Computed values

| compound | space group | method | result | experimental value |
|---|---|---|---|---|
| tellurium (Te) | I4/mmm | PBE | volume 32 Å³/atom | Te (P3121): volume = 33.94 Å³/atom (diffraction) |
| Sb5ScTh3 | P63/mcm | r2SCAN+rVV10 | magnetic moment 0.0 μB/atom | - |
| MnO6V5 | Pmmm | r2SCAN+U | density 5.48 g/cm³; energy above competing phases 27 meV/atom | - |
| C14 Laves phase CaCd2 | - | r2SCAN | density 5.89 g/cm³; energy above competing phases -62 meV/atom; cohesive energy 1.78 eV/atom; states at Fermi level 0.42 per eV per atom | - |
| Sr2MnIrO6 | I4/m | r2SCAN+U | magnetic moment 0.2 μB/atom | - |
| L21 AlAu2Mn | - | r2SCAN | magnetic moment 1.0 μB/atom | saturation moment per atom = 1.05 μB (L21, spontaneous magnetisation at 4.2 or 5 K) |
| La2CuAlO6 | R-3 | r2SCAN | largest atomic moment 1.03 μB; magnetisation 0.00 T; lead of parallel spins over the best other order -18.2 meV per magnetic atom | - |
| CRe2 | P63/mmc | r2SCAN | shear modulus 282 GPa; Young's modulus 693 GPa | - |
| GeI2Y2 | R-3m | rev-vdW-DF2 | volume 32 Å³/atom | - |
| MnO6Pd2 | Pm | r2SCAN+U | volume 11 Å³/atom | - |
| zinc fluoride (ZnF2) | I-42d | r2SCAN+U | volume 23 Å³/atom | ZnF2 (P42/mnm): volume = 11.56 Å³/atom (293 K, diffraction) |
| F6LiSnTl | P312 | r2SCAN+rVV10 | calculated band gap 4.5 eV | - |